r2SCAN run on orthorhombic Zn₂SnO₄ [Pbam, #55], +1% biaxial strain in the (001) plane finished: longest O bond length in the first coordination shell = 2.134 Å, ε⊥ (normal to the (001) plane) = -0.816 %
PBE run on hexagonal WC, -0.5% biaxial strain in the (0001) plane finished: density of states within about 0.2 eV of the Fermi energy = 0.140 states/eV per atom, energy relative to the unstrained structure = 1.475 meV per atom, direction-averaged in-plane stress σip (positive for tension) = -4.432 GPa
PBE+D4 run on orthorhombic In₃Al₃P₃Sb₂As [Amm2, #38] (remark: doubtful: it includes the strain energy of another functional's geometry) finished: energy per atom referenced to the Pmm2 atomic arrangement = -5.807 meV per atom
LDA run on tetragonal ZrTiO₄ [I-4m2, #119], -1% biaxial strain in the (001) plane (remark: without LO-TO splitting) finished: ω_max(Γ) = 703 cm-1; vs measured: unstrained ZrTiO4 (zirconium titanate, Zr/Ti disordered, Pbcn): highest zone-centre phonon = 790 cm⁻¹ (powder, Raman spectroscopy)